Simulation summary

According to HSE, W3ZrTi2N6 (P4/mmm) has a near-Fermi-level density of states (DOS, window half-width ≈ 0.4 eV) of 0.412 states/eV per atom.
At the vdW-DF-cx level, SrGa3 (R-3m) (remark: without LO-TO splitting) shows a maximum zone-center phonon frequency (no LO-TO splitting) of 205 cm⁻¹.
At the GGA-PBEsol level, Al4GaN4As (Imm2) shows a transverse elastic wave velocity in the polycrystal of 3.827 km/s and a Debye temperature (elastic) of 550.2 K.
According to GGA-PBEsol, C2 K1 Pt1 Rb1 (P3m1) (remark: without LO-TO splitting) has a maximum zone-center phonon frequency (no LO-TO splitting) of 1807 cm⁻¹.
At the DFT-LDA level, Cl1 Po1 (C2/m) (remark: doubtful: it relaxed to a cell whose proportions differ from the given one's by over 8%) shows a cell volume per atom of 27.9 A^3/atom.
According to AK13, Ga4 In2 P1 Sb5 (Cm) (remark: doubtful: the gap is so narrow that the bands may be inverted) has an electron band mass of 0.04 m₀.
According to r²SCAN, Ga3 N4 Y1 (Pmm2) (on the lattice of InGa3N4) has a calculated lowest direct bandgap of 2.376 eV.
At the TPSSh level, Cd1 Fr2 Te2 (Ibam) shows a calculated lowest direct bandgap of 2.494 eV.
At the GGA-PBEsol level, Bi1 Ni6 V1 (P4/mmm) (remark: doubtful: the average over energy may be far from the value at the Fermi level itself, and can even change the other way) shows a near-Fermi-level density of states (DOS, window half-width ≈ 0.2 eV) of 0.824 states/eV per atom.
According to MS0, Ca4 K1 Sb3 (P4/mmm) has a reciprocal of the direction-averaged inverse hole effective mass of 0.330 m₀.
According to MS-PBEl, Li2ZnGeTe4 (I-42m) (remark: doubtful: it includes the strain energy of another functional's geometry) has a ΔH$_{f}$ of -0.52 eV/atom.
According to r²SCAN, Ag2 Br2 Cl2 Hg1 (C2) has a cell volume per atom of 29.8 A^3/atom.
According to GGA-PBEsol, Fe2 La2 O3 S2 (I4/mmm) has a magnetic moment per atom of 0.74 Bohr magnetons per atom.
At the GGA-PBEsol level, magnesium germanium nitride (R3m) (+1% uniaxial strain along [0001]) shows a cell volume per atom of 12.1 A^3/atom.
At the SevenNet-0 (machine-learned potential) level, Ni4Cu3 (R3) shows a lowest optical phonon frequency at Γ (imaginary shown as negative) of 140.3 cm⁻¹.
As measured, AlN (P63mc) has a band gap of 6.1 eV (wurtzite, 0 K). At the TASK level, w-aluminium nitride shows a calculated energy band gap of 5.99 eV.
At the r²SCAN level, Mg2 Se3 Sn2 Te1 (Cm) shows a length of lattice vector a of 13.72 angstrom, a unit-cell parameter b of 4.138 angstrom, a cell length c of 7.388 angstrom, a D$_{calc}$ of 5.227 g/cm^3, an avg. NN distance r$_{NN}$ of 2.799 angstrom and a β angle of the conventional unit cell of 99.88 degrees.
At the LAK level, rutile stannic oxide (P4$_{2}$/mnm) (-0.8% uniaxial strain along [110]) shows an energy difference ΔE with respect to the unstrained lattice of 1.003 meV atom⁻¹ and a uniaxial stress (tension positive) of -2.954 GPa.
At the HSE level, TiPtGe (P63mc) shows a cell volume per atom of 16.1 A^3/atom.
According to DD-RSH-CAM, In1 Sc1 Se3 (P2$_{1}$/m) has a calculated lowest direct bandgap of 2.345 eV.
At the WC level, C4 Ta3 Ti1 (Pmmm) shows a cell volume per atom of 10.8 A^3/atom.
According to MS-PBEl, CsBaSbBr6 (P312) has an electron band mass of 1.63 m₀.
At the GGA-PBEsol level, Al2 As1 Ga2 P3 (P3m1) shows a calculated energy band gap of 1.32 eV.
At the DFT-LDA level, Ag1 I4 Rb3 (Cmmm) (on the lattice of Rb3InI4) shows a calculated lowest direct bandgap of 2.412 eV.
According to r²SCAN, B1 C1 Na1 (P6$_{3}$/mmc) has a ΔH$_{f}$ of -0.17 eV/atom.
At the PET-OMat-S+D3(BJ) (machine-learned potential) level, InGaS3 (Cmc21) (+1.5% biaxial strain in the (010) plane) (remark: without LO-TO splitting) shows a maximum zone-center phonon frequency (no LO-TO splitting) of 366 cm⁻¹.
Experimentally, GaNbO4 (C2) has a volume of 12.59 Å³/atom (diffraction). According to PET-MAD-S 1.6 (machine-learned potential), gallium orthoniobate (I4$_{1}$md) has a cell volume per atom of 10.9 A^3/atom.
At the HSE level, Ba1 Mn1 O1 S1 (P2$_{1}$/m) shows a maximum spin magnetic moment on a single atom of 4.049 μB.
At the DFT-LDA level, Cu2 Ga1 In1 Se4 (I-4) shows a ΔH$_{f}$ of -0.42 eV/atom.
According to r²SCAN, Mg4 Nb1 O5 (I4/m) has a ΔH$_{f}$ of -2.45 eV/atom.
At the HSE03 level, TiW2Sn (Ama2) shows a calculated energy band gap of 0.00 eV.
According to HSE06+D3, F2 O6 P2 Te1 (P-3) has a cell volume per atom of 14.6 A^3/atom.